Simulation summary

We ran HSE06@PBE on a (11-20)-oriented surface of CuPt-ordered Ga₀.₅Al₀.₅As [R3m, No. 160] (10.1 Å film) and found that its computed E_gap is 1.35 eV.
When the (100) surface of PdAuSn8 [C222] (9.9 Å film) is calculated with PBE, the computed E_gap is 0.00 eV.
When a (110)-oriented surface of zinc blende GaAs (4.0 Å film) is calculated with LDA, the computed E_gap is 1.48 eV. Experiment gives bulk GaAs (F-43m) a band gap of 1.4 eV (300 K).
When the (100) surface of BaCu2S2 [I4/mmm] (7.7 Å film) is calculated with rev-vdW-DF2, the computed E_gap is 0.42 eV. Measurements on bulk BaCu2S2 (phase not stated) find a band gap of 2.3 eV.
We ran r2SCAN on NiAs-type NiBi [P63/mmc] and found that its computed E_gap is 0.00 eV. In the lab, it shows a band gap of 0 eV (B8_1, a metal, no gap).
When CdBiO₂Cl [P2₁/m, No. 11] is calculated with PBE0@PBE, the computed E_gap is 4.74 eV.
We ran HSE06@PBE on a sheet of α-GeSe [Pnma] (3 layers) and found that its computed E_gap is 1.39 eV. When GeSe (Pnma) is measured, the band gap is 1.26 eV (nanostructure, 4 layers, diffuse reflectance).
When a sheet of SnSSe [P3m1, No. 156] (3 layers) is calculated with LDA, the computed E_gap is 0.59 eV. Experimentally, SnSSe (alloy, P-3m1) has a band gap of 1.59 eV (nanostructure, diffuse reflectance).
We ran r²SCAN+D4 on a sheet of AgBiPCl [R3m, No. 160] (1 layer) and found that its computed E_gap is 0.50 eV.
When a sheet of GeBi₂Se₄ [R3m, No. 160] (2 layers) is calculated with r²SCAN+rVV10, the computed E_gap is 0.00 eV.
We ran HSE06@PBE on GeSeS [Cc, No. 9] and found that its computed E_gap is 2.80 eV.
When zircon-type ScPO₄ is calculated with mBJ, the computed E_gap is 5.84 eV. As measured, it has an optical gap of 7.5 eV (powder, exciton peak in VUV luminescence excitation spectrum).
When rutile-type SiO₂ is calculated with r2SCAN, the computed E_gap is 6.51 eV. As measured, it has an optical gap of 8.75 eV (single crystal, 290 K, optical absorption threshold).
When the (001) surface of Ga2Al2SiO8 [C2/m] (7.5 Å film) is calculated with PBE0, the computed E_gap is 3.99 eV.
When K₆CSe [C2/m, No. 12] is calculated with PBEsol, the computed E_gap is 0.00 eV.
When a (11-20)-oriented surface of Al₂CTe [R3m, No. 160] (5.4 Å film) is calculated with LDA, the computed E_gap is 0.15 eV.